[DFT (PBE)] TiVGe₄ (space group F222): lowest zone-center optical phonon frequency (negative if imaginary) = 74.20 1/cm
[PET-OMat-S (machine-learned potential)] FeSi-type ruthenium monosilicide, -1.5% uniaxial strain along [111] (remark: without LO-TO splitting): highest Γ-point phonon frequency = 442 1/cm
[DFT (PBE)] Zn5SSe3Te (space group Imm2), -0.8% biaxial strain in the (001) plane: computed smallest direct gap = 0.943 eV
[AM05] TaN (space group P-62m), +3% biaxial strain in the (0001) plane, other dimensions held: computed electronic band gap = 0.00 eV [experiment: unstrained TaN (ε, hexagonal, P-62m): band gap = 0 eV (a metal, no gap)]
[DFT-LDA] Cr₂Nb₂C₃Si (space group P3m1), -0.5% biaxial strain in the (0001) plane: lattice constant a = 2.991 Å, c lattice constant = 21.86 Å, theoretical density = 6.940 g/cm3, average nearest-neighbor distance ⟨d_NN⟩ = 2.126 Å, distance from silicon to the closest atom in its first coordination shell = 2.501 Å, largest Si–ligand distance in the first coordination shell = 3.196 Å
[DFT (PBEsol)] GeSiCSn (space group P3m1), +1.2% uniaxial strain along [0001]: atomic volume = 18.5 Å3/atom
[SevenNet-0 (machine-learned potential)] rutile-type tantalum dioxide: atomic volume = 12.0 Å3/atom [experiment: TaO2 (I41/a): volume = 11.31 Å³/atom (diffraction)]
[DFT (PBE)] SnSSe, two-dimensional (2D) nanosheet, +1.5% uniaxial strain in its plane, at right angles to a shortest lattice vector, other dimensions held: ΔE vs. the undeformed cell = 1.587 meV/atom, in-plane uniaxial stress (+ tensile, − compressive) = 0.918 N/m